In2Ga3AuSb6 (P3m1) by DFT (PBE) => N(E) within ~0.4 eV of EF 0.271 states/eV per atom
Pb2SnTiO6 (Pmm2, orthorhombic), applied [100]–[001] shear of +6.75% by CHGNet 0.3.0 (machine-learned potential) => elastic strain energy 4.269 meV/atom, shear stress σs 1.121 GPa
Ti2NbGe6 (C222, orthorhombic), ε_biax = -2% in the (010) plane by DFT (PBE) => volume per atom 15.7 Å^3/atom
4H-SiC (P63mc), at 8 GPa by WC => computed bandgap energy 2.16 eV [measured: SiC (4H, P63mc) at ambient pressure: band gap = 3.3 eV (indirect)]
wurtzite SiGe (P63mc), -2.4% biaxial strain in the (11-20) plane by Tersoff (force field) (remark: without LO-TO splitting) => highest Γ-point phonon frequency 472 cm^-1 [measured: Si0.5Ge0.5 (diamond-type random alloy, Fd-3m): highest zone-centre phonon = 490 cm⁻¹ (film, 300 K, Raman scattering)]
WSSe (R3m), -0.75% biaxial strain in the (0001) plane by PBE0@PBE => computed bandgap energy 1.92 eV [measured: WSSe (R3m): optical gap = 1.84 eV (film, 1 layer, photoluminescence band centre)]
HfZrN (Cmmm, orthorhombic), uniaxial strain ε = +1% along [010] by vdW-DF-cx => volume per atom 15.7 Å^3/atom
BaSr2Sb2 (Cmc21, orthorhombic) by PBE+D3 (remark: doubtful: it relaxed to a cell whose proportions differ from the given one's by over 8%) => average electron effective mass 0.25 mₑ